First-principles data

Task: estimate the TASK result for Mg2Ta2O7(010) (P-1) (d_slab = 10.3 Å).
Answer: ionization energy 6.9 eV

Task: estimate the optB86b-vdW result for ScHfRhCo(110) (F-43m) (d_slab = 6.7 Å).
Answer: computed band gap 0.0 eV

Q: What does r²SCAN+SOC give for IrRhZnGa (F-43m)?
A: The mean atomic volume is 13 A^3/atom.

Task: estimate the r²SCAN+SOC result for Ta substituting for Nb in Nb3Rh (Pm-3n) (1 in 24).
Answer: substitutional energy -0.1 eV

Q: What does r2SCAN meta-GGA give for Pb incorporated on the Ag sublattice in Co2NiAg (I4/mmm) (1 out of 9)?
A: The substitutional energy is 0.3 eV.

Q: What does B1WC give for Cu2MnGeSe4 (Pmn21)?
A: The computed widest gap in the density of states around E_F is 0.987 eV, the computed gap between the highest occupied and lowest unoccupied levels is 0.987 eV and the maximum local spin moment is 4.393 Bohr magnetons.
When it is measured, the band gap is 1.48 eV.

Q: What does mBEEF give for a neutral Zn-on-In antisite in Rh2ZnIn2 (P4/mbm) (30-atom supercell, referenced to the pure elements) (remark: doubtful: it includes the strain energy of another functional's geometry)?
A: The ΔE_f is 0.3 eV.

Task: estimate the DFT (PBEsol) result for Hf substituting for Zn in ZnO (F-43m) (1 in 16) (remark: doubtful: the moment doesn't fit the electron count, so bands are partly filled on this k-mesh).
Answer: total magnetic moment per cell 0.546 Bohr magnetons and maximum local spin moment 0.013 Bohr magnetons

Task: estimate the rev-vdW-DF2 result for Cl substituting for B in La3Pt9ZnB2 (P-3m1) (1 in 4).
Answer: mean density of states in a window of roughly ±0.4 eV centred on E_F 0.275 states/eV per atom

Q: What does DFT (PBEsol) give for Ni incorporated on the Ti sublattice in L12 TiPd3 (Pm-3m) (1 out of 8)?
A: The substitutional energy is 2.4 eV.

Task: estimate the r²SCAN+D3(BJ)-ATM+SOC result for KSrSb(10-10) (P63/mmc) (d_slab = 20.0 Å).
Answer: work function Φ 3.6 eV

Q: What does HSE06 hybrid DFT give for Cd3ZnS3Te (R3m) (remark: doubtful: it includes the strain energy of another functional's geometry)?
A: The enthalpy of formation is -0.7 eV/atom.